cesium hexafluorotitanate [P-3m1, No. 164], (0001) in-plane biaxial strain of +1.5%, no out-of-plane cell relaxation | PBE0 | calculated smallest direct gap 7.950 eV
zinc-blende ZnS [F-43m], -1% uniaxial strain along [111] | PET-MAD-S 1.6 (machine-learned potential) (remark: without LO-TO splitting) | highest zone-center phonon frequency 281 cm⁻¹ [observed: unstrained ZnS (F-43m): highest zone-centre phonon 278 cm⁻¹ (at 16 K, by Raman scattering)]
Ti2CN [R-3m, No. 166], -2.4% axial strain in the [1-100] direction | GGA-PBE | volume 9.7 Å³ per atom
lead titanate [P4mm, No. 99], +3.6% biaxial strain parallel to (001) | vdW-DF-C09 | volume 12.7 Å³ per atom [observed: unstrained PbTiO3 (P4mm): volume 12.66 Å³/atom (90 K, diffraction)]
Ge3N2O3 [Cmc2_1, No. 36] | AM05 | mean electron effective mass 0.22 electron masses
Ga2GeSiO7 [Cm, No. 8], in the In2GeSiO7 lattice | HSE03 | calculated band gap 3.12 eV
In3GaS4, isolated sheet, strained -1% along both in-plane axes | GGA-PBEsol | calculated band gap 2.06 eV
TaRu2Ag [Fm-3m], at 10 GPa | GGA-PBEsol | density of states within about 0.2 eV of the Fermi level 1.245 states/eV per atom | mean Fermi velocity 3.233 10⁵ m/s
LiCoMn2O6 [C2/m, No. 12] | r²SCAN | largest spin moment on one atom 2.940 μB
GeSc2S4 [I-4m2, No. 119] | GGA-PBE | mean electron effective mass 0.48 electron masses
Li2SnMoO6 [R3, No. 146] | GGA-PBE | static dielectric constant 39.1
Ta4VCN4 [Cm, No. 8], -3% axial strain in the [001] direction | r²SCAN | density of states within about 0.2 eV of the Fermi level 0.385 states/eV per atom | energy relative to the unstrained cell 15.90 meV/atom | uniaxial stress, positive in tension -15.82 GPa